Calculated properties

compound; symmetry; case; theory; remark; result; measured
Th7Te12; P-6; -; r2SCAN+rVV10; with most of the surface rearranged; "particle elongation (Gibbs–Wulff construction) 1.39; equilibrium crystal shape (ECS) flatness 1; area fraction of the dominant facet family in the Wulff shape 58 %; ⟨γ⟩_Wulff 0.71 J/m²; formation energy E_f of 5 nm NPs -1.284 eV per atom; Wadell sphericity of the Wulff polyhedron 0.93"; -
(0001)-oriented hexagonal ZnTi4N3 surface; P6_3/mmc; -; DFT-r2SCAN; -; surface energy per unit area 1.91 J/m²; -
rhombohedral Fe3SnGe; R-3m; -; DFT-r2SCAN; -; volume per atom 15.3 Å³/atom; -
(111)-oriented tetragonal GeTe2 surface; I4/mcm; -; r2SCAN+rVV10; perhaps lowered by a distortion; surface energy per unit area 0.16 J/m²; -
(010)-oriented monoclinic Al3BN4 surface; Cm; -; r2SCAN+rVV10; the crystal distorts in a learned potential; "CBM depth below vacuum (semi-local functional) 1.22 eV; semilocal ionisation potential IP = E_vac − EV 5.71 eV"; -
chalcopyrite ZnGeP2; I-42d; -; DFT-HSE06; -; calculated energy gap 1.89 eV; band gap = 2.2 eV
monoclinic CaSnGeO5; C2/c; -; DFT-HSE06; -; "calculated smallest direct gap 4.53 eV; calculated band gap with SOC 4.52 eV"; -
orthorhombic Mn2O3; Ibca; -; DFT-r2SCAN; -; volume per atom 10.4 Å³/atom; Mn2O3 (Ia-3): volume = 10.44 Å³/atom (diffraction)
(100)-oriented triclinic MnZr3(P2O7)4 surface; P1; -; DFT-r2SCAN; may be polar; surface energy per unit area 0.85 J/m²; -
triclinic Zn16RhSi15O48; P1; -; DFT-r2SCAN; the magnetic order is undecided; total magnetic moment per atom 0.01 μB per atom; -
fresnoite-type Ba2VSi2O8; -; -; DFT-r2SCAN; -; "mass density 4.48 g/cc; signed distance to the hull of all other phases (positive above) -7 meV atom⁻¹; cohesive energy per atom 6.28 eV per atom"; -
trigonal Ni2Ga3; P-3m1; -; DFT-r2SCAN; -; formation energy from the elements -0.42 eV per atom; -
Mg4Te3Se; Pm-3m; -; DFT-HSE06; -; calculated smallest direct gap 1.07 eV; -
tetragonal V5Mn4Os; P4/mmm; -; DFT-PBEsol; -; "shear modulus μ 128 GPa; modulus of elasticity in tension 334 GPa"; -
(010)-oriented orthorhombic ZnGeN2 surface; Pna2_1; -; DD-RSH-CAM, as a correction to r2SCAN; -; "DD-RSH-CAM ionization potential 7.13 eV; electron affinity (EA) from the DD-RSH-CAM hybrid functional 3.42 eV"; -
orthorhombic Ca2Cu3Zn2; Cmcm; -; r2SCAN+rVV10; -; volume per atom 18.2 Å³/atom; -
monoclinic MoCrC; P2_1/c; -; DFT-r2SCAN; -; "shear modulus μ 123 GPa; modulus of elasticity in tension 309 GPa"; -
cubic Fe3In; Pm-3m; -; DFT-r2SCAN; -; volume per atom 13.9 Å³/atom; -
Heusler CuAuZn2; Fm-3m; -; DFT-r2SCAN; -; "mass density 11.49 g/cc; signed distance to the hull of all other phases (positive above) 15 meV atom⁻¹; cohesive energy per atom 2.72 eV per atom; density of states at the Fermi energy 0.23 per eV per atom"; -
monoclinic LiMgAlSe3; Cm; -; G₀W₀@r2SCAN (with r2SCAN's spin-orbit coupling added); -; "smallest direct bandgap in single-shot GW (G₀W₀) with spin–orbit effects 4.07 eV; smallest vertical gap minus band gap by single-shot GW including spin-orbit effects 0.05 eV"; -
rhombohedral Sr3PbMgO6; R-3c; non-spin-polarized; DFT-r2SCAN; -; "mass density 6.03 g/cc; cohesive energy per atom 4.90 eV per atom"; -
ZnCo3Fe8O16; P-4m2; -; r2SCAN+U; -; incompressibility 184 GPa; -
V4O9; Pnma; -; r2SCAN+U; -; incompressibility 117 GPa; -
monoclinic SbS2; C2/m; -; rev-vdW-DF2; -; "mass density 4.35 g/cc; signed distance to the hull of all other phases (positive above) 3 meV atom⁻¹"; -